Computed values

DFT-HSE06 run on orthorhombic CdCs2SiSe4 (Pca21, no. 29) finished: calculated energy gap = 2.9 eV
DFT-r2SCAN run on TaNbN2 (Pm), (10-3) surface finished: specific surface energy = 2.9 J m⁻²
r2SCAN+U run on tetragonal WBa3O6 (I41/a, no. 88), temperature: 300 finished: maximum directional κL at 300 K from the r2SCAN+U phonon Boltzmann transport equation = 0.89 W m⁻¹ K⁻¹, orientation-averaged κph at 300 K with all elements monoisotopic (Boltzmann transport, r2SCAN with a Hubbard U correction) = 0.85 W m⁻¹ K⁻¹, four-phonon contribution to the total scattering rate of heat-carrying phonons at 300 K (BTE, r2SCAN+U) = 13.8 %, phonon mean free path at 50% cumulative lattice thermal conductivity at 300 K (BTE, r2SCAN+U) = 11.4 nm, κph,a (300 K, r2SCAN+U BTE) = 0.89 W m⁻¹ K⁻¹, b-axis κL at 300 K from the phonon BTE with r2SCAN+U = 0.89 W m⁻¹ K⁻¹
DFT-r2SCAN run on cubic Cu3Ge5P6 (I-43m, no. 217) finished: B0 = 78 GPa
DFT-r2SCAN run on Li4NiH4 (P42/n) finished: ΔEf = -0.3 eV/atom
DFT-r2SCAN run on hexagonal LiC6 (P63/mmc, no. 194) finished: ρ = 2.22 g cm⁻³, E_compound − E_competing phases = 5 meV atom⁻¹, cohesive energy = 6.78 eV/atom, Fermi-level density of states = 0.16 per eV per atom
DFT-HSE06 run on monoclinic Te3Se (C2, no. 5) finished: calculated energy gap = 0.8 eV
DFT-r2SCAN run on ZrAsTe (C2/m) finished: net magnetic moment μ = 0.0 Bohr magnetons per atom
PBEsol, with HSE06's band energies run on 3R-InCuO2, carriers: holes finished: hole mobility μh along the most favorable axis, calculated with full matrix elements = 15 cm²/(V s), ab-plane hole mobility μh for tetragonal, trigonal or hexagonal symmetry = 15 cm²/(V s), hole mobility parallel to the c axis of a uniaxial crystal = 2 cm²/(V s), μW for holes = 320 cm²/(V s), hole momentum relaxation time = 15 fs, abs(S) at nh = 10¹⁸ cm⁻³ (same model) = 700 μV K⁻¹
DFT-HSE06 run on Zn2P2O7 (C2) finished: cell volume per atom = 15 Å³/atom; vs experiment: Zn2P2O7 (C2/c): volume = 10.96 Å³/atom (diffraction)
DFT-r2SCAN run on tetragonal Ga3InN4 (P-4m2, no. 115) finished: ΔEf = -0.5 eV/atom
Boltzmann equation in PET-MAD, on a structure that the potential relaxed and DFT didn't run on Pt15Sn14S18 (R3), temperature: 300 finished: relative weight of the Wigner coherence term in κ_lat at 300 K (BTE with an ML interatomic potential) = 6.37 %, four-phonon scattering fraction for heat-carrying phonons at 300 K (BTE, MLIP) = 4.6 %, Λ50 at 300 K (phonon BTE, MLIP) = 66.6 nm, a-axis lattice thermal conductivity at 300 K (BTE, machine-learned potential) = 2.22 W m⁻¹ K⁻¹, lattice thermal conductivity κb at 300 K from BTE calculations with an ML potential = 2.22 W m⁻¹ K⁻¹, lattice thermal conductivity along the c axis at 300 K (BTE, MLIP) = 2.28 W m⁻¹ K⁻¹
DD-r2SCANH with spin-orbit coupling run on trigonal GaSiCN (P3m1, no. 156) finished: calculated energy gap = 4.5 eV
r2SCAN+rVV10 run on orthorhombic Al5AsP4 (Cmc21, no. 36) finished: cell volume per atom = 21 Å³/atom
DFT-HSE06 run on chalcopyrite CuBS2 finished: calculated minimum direct band gap = 2.74 eV, ρ = 4.06 g cm⁻³, E_compound − E_competing phases = -47 meV atom⁻¹; vs experiment: optical gap = 3.61 eV (at an unstated temperature, by diffuse reflectance, on a powder)
DFT-HSE06 run on Mg5ZrTa2N8 (P-1) finished: calculated minimum direct band gap = 2.36 eV
r2SCAN+rVV10 run on tetragonal Bi6LaSr7Br2 (P4/mmm, no. 123) finished: width of the energy window where the principal components of Re ε differ in sign = 0.00 eV, chroma = 8, CIE 1976 lightness (L*) = 52, redness (a*) = -4, b* color value (+ yellow, − blue) = -8, smallest principal value of ħω_p = 1.75 eV
vdW-DF-cx run on tetragonal Re2Si3 (I4/mmm, no. 139) finished: cell volume per atom = 13 Å³/atom
r2SCAN+U run on tetragonal V3NbO10 (P4/n, no. 85) finished: modulus of rigidity = 37 GPa, elastic modulus = 82 GPa
DFT-r2SCAN run on hexagonal Zn3Cu3Nd2Ge3 (P-62m, no. 189) (remark: 4f moments left out) finished: net magnetic moment μ = 0.0 Bohr magnetons per atom
DFT-r2SCAN run on cubic Th3Sc2Be3O12 (Ia-3d, no. 230) finished: ρ = 7.15 g cm⁻³, E_compound − E_competing phases = 160 meV atom⁻¹, cohesive energy = 7.15 eV/atom
DFT-r2SCAN run on orthorhombic OsBa2O5 (Pnma, no. 62), without spin polarization finished: cell volume per atom = 15 Å³/atom
DFT-r2SCAN run on monoclinic Re2Pb2O9 (C2/c, no. 15), (011) facet finished: specific surface energy = 0.1 J m⁻²
DFT-r2SCAN run on orthorhombic InPb2TlSe4 (Cmmm, no. 65), (110) facet finished: specific surface energy = 0.3 J m⁻²